DFT results

| formula | space group | case | measured | method | remark | result |
|---|---|---|---|---|---|---|
| HfVO4 | I-4m2 | - | - | LAK | - | mean density of states in a window of roughly ±0.2 eV centred on EF 0.612 states/eV per atom; spin polarization near EF 100 %; largest single-site spin moment (m_max) 1.100 μB |
| Al5Ag2Co | P-3m1 | +1.6% axial strain along [0001] at fixed cross-section | - | PBE | - | theoretical band gap 0.00 eV |
| TiO2 | P3_221 | uniaxial strain ε = +0.8% along [1-100] | unstrained TiO2 (I41/amd): band gap = 3.17 eV (powder, 295 K, diffuse reflectance) | PBEsol+U | - | theoretical band gap 3.83 eV |
| SrAl2PbO6 | P4/mmm | at 16 GPa | - | PBEsol | - | cell parameter a 3.680 Å; c 7.284 Å; volumetric mass density 7.487 g/cm^3; mean nearest-neighbour distance 1.978 Å; min. Pb–1NN distance 2.533 Å; d_max from Pb to its first coordination shell 2.602 Å |
| TiZrBa2O6 | P4/mmm | uniaxial strain ε = +1% along [001] | - | PBEsol | - | average strain perpendicular to the loading direction -0.224 % |
| AlRuLa2O6 | P4/mmm | at 3 GPa | - | PBE | doubtful | largest single-site spin moment (m_max) 0.470 μB |
| ZnMgO2 | P3m1 | biaxial ε∥ = -0.75%, (0001) plane | ZnMgO2 (alloy, P63mc): band gap = 4.5 eV (film) | GW (G0W0@PBEsol) | - | theoretical band gap 3.61 eV |
| Pt6Co5Fe | Cmmm | (001) plane strained biaxially by +3%, remaining dimensions unchanged | - | EAM (force field) | - | elastic strain energy 35.44 meV atom⁻¹; average in-plane stress (tensile positive) 14.03 GPa |
| Sn2NiAg | P-3m1 | - | - | PBEsol | without LO-TO splitting | maximum zone-center phonon frequency (no LO-TO splitting) 222 cm-1 |
| MoSe2 | - | sheet, +2% biaxial strain in its plane | - | MACE-MPA-0+D3(BJ) (machine-learned potential) | - | wavenumber of the lowest-lying optical phonon at the Brillouin zone centre (negative if imaginary) 148.8 cm-1 |
| Ru4Ge3Si | R3 | - | - | PBEsol | - | wavenumber of the lowest-lying optical phonon at the Brillouin zone centre (negative if imaginary) 127.0 cm-1 |
| NiCoAlNb | Pmmm | using the NbRuCoNi cell parameters | - | PET-OMat-S (machine-learned potential) | - | wavenumber of the lowest-lying optical phonon at the Brillouin zone centre (negative if imaginary) 101.6 cm-1 |
| SnZnO3 | C2/m | uniaxial strain ε = +4.5% along [001] | SnZnO3 (phase not stated): band gap = 3.5 eV (1e+20 carriers per cm³) | HSE06@PBE | - | theoretical band gap 2.42 eV |
| hexagonal MoTe2 | - | biaxial ε∥ = +0.75%, (0001) plane | - | rev-vdW-DF2 | - | directionally averaged hole effective mass (harmonic mean) 1.393 m_0; elastic strain energy 1.234 meV atom⁻¹; average in-plane stress (tensile positive) 1.103 GPa |
| Ca2InVO6 | P4/mmm | - | - | PET-OMAD-S (machine-learned potential) | - | wavenumber of the lowest-lying optical phonon at the Brillouin zone centre (negative if imaginary) -398.5 cm-1 |
| Cs2Rb2PI | R-3m | - | - | LDA | doubtful | elastic stiffness c44 4.40 GPa; isotropic Poisson ratio (VRH) 0.344; aggregate compressional wave velocity VP 2.139 km/s; transverse sound velocity vt of the polycrystalline aggregate 1.042 km/s; θD^el 94.88 K |
| WHfSbP | Imm2 | biaxial ε∥ = -2.4%, (001) plane | - | PBE | - | volume 18.5 A^3/atom |
| Ga3N2P | P3m1 | - | - | PBEsol | - | volume 14.0 A^3/atom |
| CuAl | R-3m | uniaxial strain ε = +1.5% along [0001] | unstrained CuAl (η, C2/m): density = 5.31 g/cm³ | PBE | - | cell parameter a 2.771 Å; c 12.56 Å; volumetric mass density 5.399 g/cm^3; mean nearest-neighbour distance 2.635 Å; min. Al–1NN distance 2.635 Å; d_max from Al to its first coordination shell 2.771 Å |
| Hf5AlSiC3 | R3m | +1% biaxial strain in the (0001) plane | - | PBEsol | - | volume 15.3 A^3/atom |
| In3PAs2 | Cmc2_1 | - | - | mBJ | - | conduction-band effective mass 0.07 m_0 |
| PtNbSiP | P4/nmm | - | - | PBEsol | - | heat of formation -0.48 eV/atom |
| KNO3-IV | - | - | volume = 15.96 Å³/atom (298 K, diffraction) | PET-OMAD-S (machine-learned potential) | - | volume 15.7 A^3/atom |
| Co4GeTi | P-6m2 | at 10 GPa | - | PBE | - | theoretical band gap 0.00 eV |